crystal	symmetry	theory	result	observed
CaCrO2	P4/mmm	r²SCAN+U	maximum local magnetic moment 2.74 Bohr magnetons; volume magnetization μ_0M 0.00 T; energy advantage of parallel spin alignment over the best alternative arrangement -373 meV per magnetic atom	-
RaTi2As2O	P4/mmm	r2SCAN meta-GGA	maximum local magnetic moment 0.45 Bohr magnetons; volume magnetization μ_0M 0.00 T; magnitude of the spin polarization at the Fermi level 0.0 %; energy advantage of parallel spin alignment over the best alternative arrangement -26 meV per magnetic atom	-
FeNaO6RhSr	R3, no. 146	r²SCAN+U	maximum local magnetic moment 3.84 Bohr magnetons; volume magnetization μ_0M 0.00 T; energy advantage of parallel spin alignment over the best alternative arrangement -49 meV per magnetic atom	-
manganese cobalt ruthenium silicide MnCoRuSi	F-43m, no. 216	r2SCAN meta-GGA	maximum local magnetic moment 3.10 Bohr magnetons; volume magnetization μ_0M 0.99 T; magnitude of the spin polarization at the Fermi level 84 %; energy advantage of parallel spin alignment over the best alternative arrangement 14 meV per magnetic atom	MnCoRuSi (alloy, Fm-3m): saturation moment per atom 0.98 μB (3 K, vibrating sample magnetometry)